First-principles data

Formula; Symmetry; Case; expt.; Functional; Remark; Volume [Å³ per atom]
AlGa4As3Sb2; Imm2, orthorhombic; +0.75% (100) biaxial strain; -; DFT (r2SCAN); -; 25.4
Mg3InTe4; Cmmm; -; -; PET-OMat-S (machine-learned potential); -; 27.9
InFe2Si; P4/mmm, tetragonal; -; -; hybrid DFT (HSE06); doubtful: the cell isn't fully relaxed; 14.8
Ag3Ru4W; I4/mmm, tetragonal; -; -; DFT (r2SCAN); -; 15.1
Ni2Ta3; I4/mmm, tetragonal; -; -; DFT (r2SCAN); -; 15.1
Mn2CrI6; C2/m, monoclinic; +1% (001) biaxial strain; -; rev-vdW-DF2; -; 33.2
NiCs2BrCl5; I4mm, tetragonal; +1.2% (001) biaxial strain; -; hybrid DFT (HSE06); -; 32.2
NbV5C3; P31m; -; -; r²SCAN+D3(BJ)+SOC; -; 11.2
1T-silicon ditelluride; -; +2.4% [1-100] uniaxial strain; -; rVV10; -; 28.8
AGSe; R-3m, rhombohedral; -; AgGaSe2 (I-42d): volume 24.42 Å³/atom (diffraction); hybrid DFT (HSE06); -; 24.1
ZnPt2Ca2; Immm, orthorhombic; -; -; hybrid DFT (HSE06); -; 21.2
La6SbBi5; C2/m, monoclinic; -; -; DFT (r2SCAN); -; 36.6
BaSr2Ag4; Immm; -; -; HISS; -; 32.4
Cu4Pt3; R3m, rhombohedral; -2% (0001) biaxial strain; -; DFT (r2SCAN); -; 13.1
anorpiment (arsenic(III) sulfide); P-1, triclinic; -; volume 24.42 Å³/atom (diffraction); PBEsol+D3(BJ); doubtful: it relaxed to a cell whose proportions differ from the given one's by over 8%; 21.3
Ga7N5P2; I-4m2, tetragonal; +2% [001] uniaxial strain; -; PET-OMAD-S (machine-learned potential); -; 13.6
Al3Ga4PAs6; R3m, rhombohedral; -; -; GFN1-xTB (tight binding); -; 22.8
Sn2CdSe3; I4/mmm, tetragonal; -; -; DFT-PBEsol; -; 25.1
tetragonal rutile vanadium dioxide; -; -; volume 9.77 Å³/atom (diffraction); MACE-MPA-0 (machine-learned potential); -; 10.3
Mo3S4Se2; Cm, monoclinic; -; -; GFN1-xTB (tight binding); doubtful: it relaxed to a cell whose proportions differ from the given one's by over 8%; 18.4
AgLi2AsSeS3; Cm, monoclinic; +2.4% (100) biaxial strain; -; MACE-MPA-0 (machine-learned potential); -; 23.2
Pb7Se3Te4; R-3m; R-3m order with 43% unlike pairs; -; GFN1-xTB (tight binding); -; 28.2
Pd3Pt2Fe3; P-4m2, tetragonal; +4.5% (001) biaxial strain; -; DFT-PBEsol; -; 14.1
Zn2Sr2As3; C2/m, monoclinic; -; volume 23.86 Å³/atom (173 K, diffraction); DFT-PBEsol; -; 23.3
AgLiSc2S4; Ima2, orthorhombic; -; -; DFT-PBEsol; -; 18.2
AuRbH2S2; Pm, monoclinic; -; -; DFT-PBEsol; -; 21.2
NiPt2Ti2ZrGe3; P1, triclinic; P1-ordered, unlike-pair fraction 50%; -; DFT-PBEsol; -; 17.1
simple cubic barium bismuthate; -; under an applied pressure of 2 GPa; BaBiO3 (C2/m) at ambient pressure: volume 16.35 Å³/atom (diffraction); hybrid DFT (HSE06); -; 16.3
Ni15CoFe4; P4/mmm, tetragonal; -1% [110] uniaxial strain; -; SevenNet-l3i5 (machine-learned potential); -; 11.0
W2Hf2SSe7; P3m1, trigonal; -; -; rev-vdW-DF2; -; 22.1
B2 ZnY; Pm-3m, cubic; -; volume 22.90 Å³/atom (diffraction); CHGNet 0.3.0 (machine-learned potential); -; 23.1
Co2NiPtAl4; Pmm2; -; -; DFT-PBEsol; -; 12.2